SnGe5SSe5 in #6, neutral Se monovacancy (site 5 of 5), 24-atom host supercell, chemical potentials taken from the elemental phases by r²SCAN → defect formation energy 2.54 eV
SnSi9 in #82, Al at the Sn position, substituted fraction x = 1/4 by WC → calculated largest energy gap near the Fermi level 0.481 eV, calculated energy separation between the highest filled and lowest empty states 0.000 eV
GeSe (germanium(II) selenide) in #166, 2D form, 2-layer-thick film by rVV10 → conduction band minimum below the vacuum level 4.48 eV [expt.: GeSe (Pnma): electron affinity 4.27 eV (ionisation energy less the band gap)]
Mg3TiRh4 in R-3m, (10-10) surface, 6.3 Å film by GGA-PBEsol → D(E) averaged from about 0.2 eV below to about 0.2 eV above E_F 0.628 states/eV per atom
PdGeS in Pca21, P substituting for Ge, 1 in 8 by r²SCAN → lattice constant a 5.902 Å, lattice parameter b 5.960 Å, lattice parameter c 5.871 Å, ⟨d_NN⟩ (dopant site, 4-fold coordination) 2.345 Å, lattice volume change on a per-atom basis -0.292 %
Pt6AgIn in #123, Mg at the Ag position, substituted fraction x = 1/4 by GGA-PBEsol → ΔE_sub -2.33 eV
K2LaReN4 in I-4, (100) surface, 9.1 Å film by r²SCAN → ⟨d_NN⟩ 2.116 Å, slab thickness d between the centres of the outermost atoms 7.877 Å, minimum nearest-neighbour distance 1.763 Å
V8Cr in #139, (100)-oriented surface, film 13.3 angstroms in thickness by MACE-MPA-0 (machine-learned potential) → surface formation energy 2.81 J/m²
V2Sn2S3Se5, 2D form by r²SCAN → lattice constant a 3.584 Å, lattice parameter b 12.52 Å, thickness between the outermost atoms 3.274 Å
ZrS2 (zirconium disulphide) in #227, (001)-oriented surface, film 10.3 angstroms in thickness by HISS → conduction band minimum below the vacuum level 4.98 eV
PtGaSi in F-43m, Sb substituting for Si, 1 in 8 by DFT-LDA (remark: doubtful: it includes the strain energy of another functional's geometry) → ΔE_sub 0.44 eV
AuIn2SnBi in #156, (11-20)-oriented surface, film 4.5 angstroms in thickness by r²SCAN (remark: doubtful) → electron work function 4.12 eV
WIr2Ga in P4/mmm, (110) surface, 6.0 Å film by HSEsol+SOC → D(E) averaged from about 0.2 eV below to about 0.2 eV above E_F 0.545 states/eV per atom
MnFeAl in #129 by PET-OMat-S (machine-learned potential) → modulus of rigidity (Hill average) 96.02 GPa, E_VRH 241.2 GPa, C11 246.4 GPa, C12 94.96 GPa, C13 141.7 GPa, C33 238.1 GPa
CsB2TaO6 in Pmn21, Hf substituting for Ta, 1 in 4 by SevenNet-0+D3(BJ) (machine-learned potential) → ΔE_sub -0.23 eV
Zr2AgIn in #139, neutral Ag monovacancy, 32-atom host supercell, chemical potentials taken from the elemental phases by HSE (remark: doubtful: it includes the strain energy of another functional's geometry) → defect formation energy 1.88 eV
TiCoAl in I4mm by TM → D(E) averaged from about 0.4 eV below to about 0.4 eV above E_F 0.943 states/eV per atom
ZrTeHI in #160 by HISS → calculated bandgap energy 2.07 eV
Mo3WSeS7 in Cm by rVV10 → V/N 18.9 Å3/atom
Be2Zn2CdSSe4 in #44 by HSEsol (remark: doubtful: it includes the strain energy of another functional's geometry) → E_mix (ref. Be2Cd3SSe4 and Be2Zn3SSe4, both Imm2) 6.393 meV/atom
TlTaF6 in #166 by HSE (remark: doubtful: it includes the strain energy of another functional's geometry) → E_f -3.08 eV atom⁻¹
AsP5, Sb at the P position (site 2 of 5) in a sheet, substituted fraction x = 1/25 by HSE (remark: doubtful) → conduction band minimum below the vacuum level 3.84 eV
ZrVSi2O7 in #5 by r²SCAN → maximum local spin moment 2.627 Bohr magnetons
CaPt7Bi2P2 in #139, Cu at the Pt position (12-fold site), substituted fraction x = 1/14 by GGA-PBEsol → D(E) averaged from about 0.4 eV below to about 0.4 eV above E_F 0.351 states/eV per atom
IrCu2Al3 in P4/mmm, neutral Cu vacancy, 24-atom cell by TASK → D(E) averaged from about 0.4 eV below to about 0.4 eV above E_F 0.268 states/eV per atom
ScBiS2 in C2/c by vdW-DF-C09 → D(E) averaged from about 0.4 eV below to about 0.4 eV above E_F 0.140 states/eV per atom
CuNiO2 in #12 by DFT-LDA → D(E) averaged from about 0.2 eV below to about 0.2 eV above E_F 0.372 states/eV per atom, mean carrier speed at the Fermi energy 2.308 10⁵ m/s, spin polarization near the Fermi level 47.67 %, maximum local spin moment 1.003 Bohr magnetons
Ti3PtC2 in #194, neutral C self-interstitial, 48-atom supercell by TM → D(E) averaged from about 0.4 eV below to about 0.4 eV above E_F 0.502 states/eV per atom
ScAuGa in #194, (11-20)-oriented surface, film 8.8 angstroms in thickness by mBEEF (remark: doubtful: it includes the strain energy of another functional's geometry) → surface formation energy 1.57 J/m²
Sr3ZnN in #166, Ni at the Zn position, substituted fraction x = 1/7 by GGA-PBEsol → D(E) averaged from about 0.4 eV below to about 0.4 eV above E_F 0.728 states/eV per atom
USiS in #129, neutral Si monovacancy, 24-atom host supercell, chemical potentials taken from the elemental phases by BEEF-vdW (remark: doubtful: it includes the strain energy of another functional's geometry) → defect formation energy 1.90 eV
NiTa2Se6, P at the Se position (site 2 of 3) in a sheet, substituted fraction x = 1/18 by HISS (remark: doubtful) → electron work function 5.88 eV